HSE06 predicts that monoclinic In₁₀Pb₆S₂₁ (space group C2/m, #12) has a calculated band gap E_g of 1.67 eV. HSE06 predicts that rhombohedral La₂O₃ (space group R3̄c, #167) has a calculated band gap E_g of 5.16 eV. Measurements on La2O3 (P-3m1) find a band gap of 5.5 eV (optical edge).